Al2 Ni1 Pt1 in P2_1, (100)-oriented surface, 4.7 Å film / r2SCAN+rVV10 / calculated energy band gap 0.00 eV
InCu3O2 in R-3m, (0001) surface, 6.5 Å film / DFT-PBEsol / calculated energy band gap 0.89 eV
Bi1 Ge1 Sb1 Se4 in R3m / r2SCAN+rVV10 / calculated energy band gap 0.45 eV
Al1 Nb1 O4 in Pbcn, (010)-oriented surface, 16.9 Å film / DFT-r2SCAN / calculated energy band gap 3.10 eV
SnCSi2O8 in C2 / DFT-PBE / calculated energy band gap 2.92 eV
Na2Te in Fm-3m / revPBE / calculated energy band gap 2.44 eV
chalcopyrite MgSiN2, (110)-oriented surface, 4.9 Å film / HSE06@PBE / calculated energy band gap 3.28 eV; vs experiment: bulk MgSiN2 (Pna21): band gap = 5.6 eV (X-ray emission and absorption)
Sc2BC2, (110) film, about 9 Å thick, with Li for the outermost Sc / DFT-PBEsol / calculated energy band gap 0.00 eV
ordered ZnS0.5Se0.5 in P3m1, (11-20)-oriented surface, 7.8 Å film / HSE06@PBE / calculated energy band gap 3.50 eV
AlBN2 in Pmc21, (010) surface, 20.1 Å film / DFT-HSE06 / calculated energy band gap 3.31 eV
Mg2 O3 Zn1 in Immm, (001)-oriented surface, 18.2 Å film / DFT-HSE06 / calculated energy band gap 2.92 eV
ordered PbS0.5Te0.5 in R-3m / DFT-HSE06 / calculated energy band gap 0.85 eV
tetragonal BaWO4, (001)-oriented surface, 6.5 Å film / HSE06@PBE / calculated energy band gap 6.40 eV
rock-salt MgS / DFT (LDA) / calculated energy band gap 2.48 eV
Cl6 Cs1 Pd1 Rb1 in F-43m / GW (G0W0@PBEsol) / calculated energy band gap 3.50 eV
Pt2Si3 in P63/mmc, (0001) surface, 12.0 Å film / DFT-PBEsol / calculated energy band gap 0.00 eV
La1 Lu1 O8 Ta2 in P2 / BLYP / calculated energy band gap 3.92 eV
baddeleyite-type NbNO in P21/c / vdW-DF-cx / calculated energy band gap 1.51 eV; vs experiment: NbNO (P21/c): band gap = 2.1 eV (film)
Mg1 O3 Si1 in C2/m / DFT (LDA) / calculated energy band gap 4.45 eV; vs experiment: Mg1 O3 Si1 (enstatite, Pbca): band gap = 8.8 eV (300 K, normal-incidence specular reflectance)
Ag3 Zn1 in P6_3/mmc, (0001)-oriented surface, 4.6 Å film / DFT-r2SCAN / calculated energy band gap 0.00 eV
Ge3 Si2 Sn1 in Imm2, (010)-oriented surface, 18.2 Å film, hydrogen-capped / DFT-PBEsol / calculated energy band gap 0.43 eV
wurtzite CdS, (11-20)-oriented surface, 4.1 Å film / GLLB-SC / calculated energy band gap 4.27 eV; vs experiment: bulk CdS (greenockite, P63mc): band gap = 2.4 eV
K1 Se2 Ti1 in R3m / DFT-PBEsol / calculated energy band gap 0.00 eV
Ge1 Ir1 Ni1 Si1 in Pmm2, (110)-oriented surface, 4.5 Å film / r2SCAN+rVV10 / calculated energy band gap 0.00 eV